First-principles data

Crystal	Space group	System	Functional	Remark	Result	lab value
B2 cobalt aluminide	Pm3̄m, No. 221	-0.8% equibiaxial strain in (001)	GGA-PBE	-	basal-plane ρλ 18.72 10⁻¹⁶ Ω m²; ρ0λ along c 15.03 10⁻¹⁶ Ω m²; energy difference ΔE with respect to the unstrained lattice 1.440 meV/atom; direction-averaged in-plane stress σip (positive for tension) -2.220 GPa	-
cubic BAs	F-43m	at 2.5 GPa	GGA-PBEsol	without LO-TO splitting	maximum zone-center phonon frequency (no LO-TO splitting) 705 cm⁻¹	BAs (zinc blende, F-43m) at ambient pressure: highest zone-centre phonon 697.7 cm⁻¹ (single crystal, Raman spectroscopy)
MoZrN2	P4/nmm	-	r²SCAN	-	atomic volume 11 Å^3/atom	-
gamma-molybdenum monocarbide	P6̄m2, No. 187	-	GGA-PBE	-	electronic density of states near the Fermi level (within about 0.2 eV) 0.212 states/eV per atom; mean carrier speed at the Fermi energy 5.571 10⁵ m/s	-
ordered Sc₀.₅Al₀.₅N	P4̄m2, No. 115	-	PW91+SOC	-	atomic volume 13 Å^3/atom	-
TlBiTe2	R-3m	-	GGA-PBEsol	-	bulk modulus B0 35 GPa	-
B2 MgAg	Pm3̄m, No. 221	external pressure of 5 GPa	r²SCAN	-	atomic volume 17 Å^3/atom	MgAg (Pm-3m) at ambient pressure: volume 18.16 Å³/atom (diffraction)
palladium monotelluride (PdTe)	P6₃/mmc, No. 194	in the ScTe lattice	GGA-PBEsol	-	electronic density of states near the Fermi level (within about 0.2 eV) 0.628 states/eV per atom; elastic constant C11 56.41 GPa; elastic constant C12 52.33 GPa; elastic constant C13 41.77 GPa; elastic constant C33 45.23 GPa; elastic constant C44 -0.45 GPa	-
zinc-blende boron phosphide	F4̄3m, No. 216	-2.4% equibiaxial strain in (001)	GGA-PBEsol	-	average κL at room temperature 625.5 W/m·K; lattice thermal conductivity perpendicular to the c axis at room temperature 623.5 W/m·K; lattice thermal conductivity parallel to c (300 K) 629.4 W/m·K; isotopically pure lattice thermal conductivity κ_pure at room temperature, averaged over x, y and z 715.1 W/m·K	unstrained BP (F-43m): thermal conductivity 350 W/(m K) (300 K); unstrained BP (cubic, F-43m): thermal conductivity 500 W/(m K) (298 K); unstrained BP (zincblende, F-43m): thermal conductivity 4.6 W/(cm K)
brucite MgH₂O₂	P3̄m1, No. 164	-	PBE0@PBE	-	theoretical energy gap 7.3 eV	-
Ti₂AlN MAX phase	-	-2.4% equibiaxial strain in (0001)	GGA-PBEsol	-	phonon-limited basal-plane resistivity at room temperature 14.72 micro-ohm cm; c-axis ρe-ph at room temperature 21.56 micro-ohm cm; λep 0.244; electron mean free path at room temperature 9.287 nm	unstrained Ti2AlN (P63/mmc): resistivity 39 μΩ cm (295 K), resistivity 34.3 μΩ cm (300 K, residual resistivity ratio 2.8)
TaGe₃	I4/mmm, No. 139	-	GGA-PBEsol	-	electronic density of states near the Fermi level (within about 0.2 eV) 0.686 states/eV per atom; mean carrier speed at the Fermi energy 5.545 10⁵ m/s; Drude plasma energy ħω_p averaged over directions 6.675 eV; bare in-plane plasma frequency ωp,ab 6.209 eV; c-axis unscreened plasma energy 7.520 eV; direction-averaged ρλ 7.345 10⁻¹⁶ Ω m²	-
Al₃NP₂	P3m1, No. 156	-0.8% equibiaxial strain in (112̄0)	GGA-PBEsol	-	atomic volume 17 Å^3/atom	-
B3 aluminum arsenide	-	-2% [111] uniaxial strain	GGA-PBEsol	-	theoretical energy gap 1.2 eV	unstrained AlAs (F-43m): band gap 2.16 eV (298 K)
Na₄HI₃	Pm3̄m, No. 221	-	PET-OMAD-S (machine-learned potential)	-	formation energy -1.0 eV/atom	-
AlBN₂	P4̄m2, No. 115	+2% equibiaxial strain in (110)	GGA-PBEsol	-	lattice parameter along the a axis 2.797 Å; c-axis lattice parameter 4.211 Å; D_calc 3.319 g/cc; average nearest-neighbour interatomic distance 1.704 Å; minimum first-shell distance around Al 1.859 Å; longest Al–X distance (X = first-shell neighbor) 1.859 Å	-
magnesium telluride (MgTe)	F4̄3m, No. 216	-	GGA-PBEsol	-	isotropic shear modulus μ (Hill approximation) 11.67 GPa; polycrystalline Young's modulus (Hill) 31.63 GPa; elastic constant C11 45.70 GPa; elastic constant C12 31.62 GPa; elastic constant C44 16.39 GPa	-
RuIr	P6̄m2, No. 187	in the LiIr lattice	LDA	doubtful	mean carrier speed at the Fermi energy 6.061 10⁵ m/s	-
rock-salt SrS	Fm-3m	-1% uniaxial strain along [001]	GGA-PBEsol	doubtful	me* 0.40 m0	-
B2 ruthenium aluminide	Pm3̄m, No. 221	-0.75% equibiaxial strain in (111)	GGA-PBEsol	-	basal-plane ρλ 5.413 10⁻¹⁶ Ω m²; ρ0λ along c 5.572 10⁻¹⁶ Ω m²; energy difference ΔE with respect to the unstrained lattice 2.068 meV/atom; direction-averaged in-plane stress σip (positive for tension) -3.440 GPa	-
Zn₃Au	Fm3̄m, No. 225	-	GGA-PBEsol	-	electronic density of states near the Fermi level (within about 0.2 eV) 0.203 states/eV per atom; mean carrier speed at the Fermi energy 14.26 10⁵ m/s	-
hexagonal close-packed magnesium	-	-	PET-OMAD-S (machine-learned potential)	without LO-TO splitting	maximum zone-center phonon frequency (no LO-TO splitting) 251 cm⁻¹	highest zone-centre phonon 7.23 THz (hcp, 290 K, Γ3+ mode, from force-constant fit to measured phonon data)
ordered Mg₀.₅Zn₀.₅O	P6̄m2, No. 187	-2% equibiaxial strain in (0001)	GGA-PBEsol	-	theoretical energy gap 1.4 eV	Mg0.5Zn0.5O (alloy): band gap 4.5 eV (film)
zinc-blende aluminum phosphide	-	+2.4% [110]/[001] shear strain	r²SCAN	-	energy difference ΔE with respect to the unstrained lattice 2.486 meV/atom; shear component of the stress tensor 1.621 GPa	-